CsBeAs (C2/m, no. 12) | LDA (remark: doubtful: it includes the strain energy of another functional's geometry) | ΔE_f -0.45 eV per atom
TaGe2 (P4/nmm, no. 129) | PET-OMAD-S (machine-learned potential) | volume per atom 16.6 Å3/atom [experimental value: TaGe2 (P6222): volume = 15.79 Å³/atom (diffraction)]
CsH2N (P1, no. 1) | HLE17 | calculated band-gap energy 3.26 eV
Pb3Zn2S2Te3 (Cm) | rev-vdW-DF2 | calculated band-gap energy 0.50 eV
NaBiTe2 (R-3m) | r2SCAN | ⟨ε_∞⟩ 11.86 | direction-averaged n(0) 3.443
Ga3PAs2 (I-4m2, no. 119), +1.2% biaxial strain in the (001) plane | LMBJ | calculated band-gap energy 1.76 eV
Ca2AgSn (P4/mmm, no. 123) | OFR2 | density of electronic states g(E) within roughly 0.2 eV on either side of the Fermi level 0.429 states/eV per atom
TaSe2F (Imma, no. 74) | r2SCAN+rVV10 | calculated band-gap energy 0.00 eV
V2In (I4/mmm, no. 139), +3% uniaxial strain along [001] | r2SCAN+rVV10 | in-plane ρλ product 8.931 10⁻¹⁶ Ω m² | c-axis resistivity–mean free path product 56.70 10⁻¹⁶ Ω m² | E(ε) − E(0) 7.146 meV/atom | σ (uniaxial, tension positive) 4.760 GPa
InGeTe2 (R-3m, no. 166), +3% biaxial strain in the (0001) plane, other dimensions held | HSE06 | calculated band-gap energy 0.00 eV
Fe7Ga (I4/mmm, no. 139) | HSE06 | calculated band-gap energy 0.00 eV
ZnIn4Sb4S (R3m, no. 160) | HSE06 | calculated band-gap energy 0.29 eV